Simulation summary

- Li2GeO3 (Cmc21), Si_Ge, 1 in 6: HSE06@PBE calculated widest gap near the Fermi level 5.782 eV, calculated gap between filled and empty levels 5.782 eV [measured: undoped Li2GeO3 (Cmc21): optical gap 6.0 eV]
- beta-PbF2, Na_Pb, 1 in 8: DFT-PBE calculated widest gap near the Fermi level 4.408 eV, calculated gap between filled and empty levels 0.000 eV [measured: undoped PbF2 (Fm-3m): band gap 5.84 eV (298 K, reflectance)]